Simulation summary

Calculations on As substituting for Si in HfRh4Zn2Si (P4/mmm) (1 in 4) with MACE-MPA-0 (machine-learned potential) yield an energy of substitution of 1.3 eV. Calculations on VMoF6 (R-3) with PBEsol+U yield a maximum site-projected spin moment of 2.300 μ_B. With GW (G0W0 from r2SCAN), we obtain for Al substituting for Ga in CdGaSbTe (R3m) (1 in 7) a calculated largest eigenvalue gap in the neighborhood of the Fermi level of 0.696 eV and a calculated electronic gap between occupied and empty levels of 0.696 eV. Calculations on a neutral vacant S site (Vac_S) in Mg2STe (R3m) (simulation box of 64 atoms) with GW (G0W0 from r2SCAN) yield a calculated largest eigenvalue gap in the neighborhood of the Fermi level of 2.765 eV and a calculated electronic gap between occupied and empty levels of 2.765 eV. Calculations on a (110) film of PbSbO2I (about 11 Å thick (on the ordered crystal's own axes)) with hybrid DFT (HSE06) yield an E_vac − E_CBM of 3.2 eV. With DFT (LDA), we obtain for Sr2TaNbO6 (Fm-3m) a volume of 13 Å3/atom. Calculations on PtTe (R-3m) with rev-vdW-DF2 yield a volume of 23 Å3/atom. Experiment gives it a volume of 22.65 Å³/atom (diffraction). With MACE-MPA-0 (machine-learned potential), we obtain for tristrontium aluminate (I4/mmm) a lowest optical-branch frequency at the BZ center (negative for an imaginary mode) of 97.39 cm^-1. Calculations on Cu3AgGe2S6 (P1) with PET-OMAD-S (machine-learned potential) yield an aggregate shear-wave velocity VS of 2.354 km/s and a Debye characteristic temperature from elastic data of 296.6 K. Calculations on a neutral Sc-on-Ba antisite in Ba2ScPbO6 (Fm-3m) (30-atom cell) with HSEsol yield a D(E) averaged from about 0.4 eV below to about 0.4 eV above EF of 0.544 states/eV per atom. With N12-SX, we obtain for a (001)-oriented potassium tribromide surface (P-1) (21.0 Å thick) a calculated band gap of 2.8 eV. Calculations on Ir6Te15Se (P-1) (widely separated impurity pair) with rMS-RPBEl yield a D(E) averaged from about 0.4 eV below to about 0.4 eV above EF of 0.321 states/eV per atom.